Crystal & Space group & Case & Theory & Remark & Result & experiment \\
\hline
rutile tin dioxide & P4_2/mnm, tetragonal & - & BEEF-vdW & - & lowest ω_opt(Γ) (< 0 if imaginary) 110.0 cm-1 & - \\
BiSbS2Br2 & P-1, triclinic & - & PET-OMAD-S+D3(BJ) (machine-learned potential) & - & arithmetic mean of the Voigt and Reuss shear moduli 18.04 GPa; VRH Young's modulus 46.20 GPa; Γ-point frequency of the computational cell's topmost phonon branch 308.8 cm-1; energy of mixing ΔE_mix (reference states: SbSBr and BiSBr, both in space group C2/m) -5.113 meV/atom; ν_VRH 0.281 & - \\
ZrWS4 & P2/m & - & HSE06+D3(BJ) & - & DOS within ~0.2 eV of EF 0.374 states/eV per atom; arithmetic mean of the Voigt and Reuss shear moduli 47.13 GPa; VRH Young's modulus 110.7 GPa; ν_VRH 0.174 & - \\
ZrNi2As2 & I4/mmm, tetragonal & - & PBEsol & - & theoretical band gap 0.00 eV & - \\
BaSrAg2Ga2 & P-3m1 & - & MACE-MPA-0 (machine-learned potential) & - & E_form -0.35 eV/atom & - \\
ordered Sc0.5In0.5N & Cm, monoclinic & - & r2SCAN & - & conduction-band effective mass 0.27 m0 & - \\
anti-CdI2-type tantalum hemicarbide & - & +0.8% isotropic strain within the (11-20) plane & LDA & doubtful & ⟨vF⟩ 3.853 10⁵ m/s & - \\
chalcopyrite-type NaPN2 & - & - & PBEsol & - & volume 10.9 Å³ per atom & volume 10.78 Å³/atom (diffraction) \\
In4Co4BiSb3 & P-43m, cubic & uniaxially strained by +2% along [110], zero transverse strain & r2SCAN & - & lowest ω_opt(Γ) (< 0 if imaginary) 55.67 cm-1 & - \\
CaRu2GeAs & I4mm & +1% biaxial strain in the (100) plane & HSE06 & without LO-TO splitting & highest optical phonon frequency at Γ 292 cm-1 & - \\
Ba2AgCuTe2F2 & P-4m2, tetragonal & - & LDA & - & E_form -2.01 eV/atom & - \\
In2Al5As4Bi3 & R3m & +1.6% uniaxial strain along [1-100] & r2SCAN+SOC & - & E_strained − E_unstrained 1.669 meV/atom; σ_uniaxial (tensile > 0) 1.182 GPa & - \\
Al4RhNi & I422, tetragonal & - & r2SCAN & - & E_form -0.58 eV/atom & - \\
AgGeSb & F-43m, cubic & - & PBEsol & - & lowest ω_opt(Γ) (< 0 if imaginary) 81.17 cm-1 & - \\
Au5Ag & P2/m, monoclinic & - & HSE06 & - & DOS within ~0.4 eV of EF 0.241 states/eV per atom & - \\
Na3Ca3AsSb2 & P-62m, hexagonal & - & r2SCAN+SOC & - & E_form -0.98 eV/atom & - \\
Rb2KIrO6 & Fm-3m & - & PBEsol & - & extinction coefficient k at 193 nm 1.435 & - \\
ordered GaAs0.8Sb0.2 & Imm2, orthorhombic & - & PBEsol & - & arithmetic mean of the Voigt and Reuss shear moduli 39.93 GPa; VRH Young's modulus 99.25 GPa; ν_VRH 0.243; calculated Vickers hardness (empirical relation) 6.029 GPa; longitudinal sound speed in the polycrystalline material 4.674 km/s; aggregate shear-wave velocity VS 2.724 km/s & - \\
KLa2NbO6 & C2/m & +3% biaxial strain in the (010) plane & r2SCAN+D3(BJ) & - & E_strained − E_unstrained 17.03 meV/atom; average in-plane stress (σxx + σyy)/2 (tensile > 0) 5.419 GPa & - \\
Rb3Al2GaBi3H3 & R3, rhombohedral & uniaxially strained by +2% along [1-100] & GLLB-SC & - & theoretical band gap 0.76 eV & - \\
HfTaB4 & P6/mmm, hexagonal & - & PET-OMAD-S (machine-learned potential) & - & volume 9.3 Å³ per atom & - \\
YNiGe & P4/nmm, tetragonal & - & PBEsol & - & lowest ω_opt(Γ) (< 0 if imaginary) 82.67 cm-1; phonon contribution to the basal-plane electrical resistivity at 300 K 69.70 μΩ cm; ρph(300 K) along c 96.53 μΩ cm; λep 0.695; mean free path of electrons at 300 K 2.463 nm & - \\
ordered GeI0.75Br1.25 & Cm, monoclinic & - & LDA & - & conduction-band effective mass 0.30 m0 & - \\
Sn3Pb3Si2 & P3m1, trigonal & - & LDA & - & elastic stiffness constant C33 99.70 GPa; elastic stiffness constant C44 21.30 GPa; ν_VRH 0.281; longitudinal sound speed in the polycrystalline material 3.382 km/s; aggregate shear-wave velocity VS 1.865 km/s; θD from elastic constants 197.8 K & - \\
Hf4CuZn & P4/mmm, tetragonal & - & OFR2 & - & E_form -0.17 eV/atom & - \\
strontium orthogermanate & Fddd, orthorhombic & - & r2SCAN & - & volume 16.0 Å³ per atom & - \\
SmOsGe3 & I4mm & - & PBEsol+SOC & - & net spin moment 1.11 μB/atom & - \\
Pb5Te3SSe & Cm & - & rMS-RPBEl & doubtful & orientationally averaged effective hole mass (harmonic average) 0.176 m0 & - \\
Y3AlN & Pm-3m, cubic & - & LDA & - & Γ-point frequency of the computational cell's topmost phonon branch 442.4 cm-1; ν_VRH 0.204; longitudinal sound speed in the polycrystalline material 6.338 km/s; aggregate shear-wave velocity VS 3.865 km/s; θD from elastic constants 464.5 K & - \\
In2Ga5P3As4 & R3m & - & LDA & doubtful: the gap is so narrow that the bands may be inverted & orientationally averaged effective hole mass (harmonic average) 0.063 m0 & - \\
ZrRh2Li & P4/mmm, tetragonal & - & HSE12 & - & lowest ω_opt(Γ) (< 0 if imaginary) 132.2 cm-1 & - \\
CrB-type titanium monoboride & - & - & r2SCAN & - & volume 10.6 Å³ per atom & TiB (Pnma): volume 10.67 Å³/atom (diffraction) \\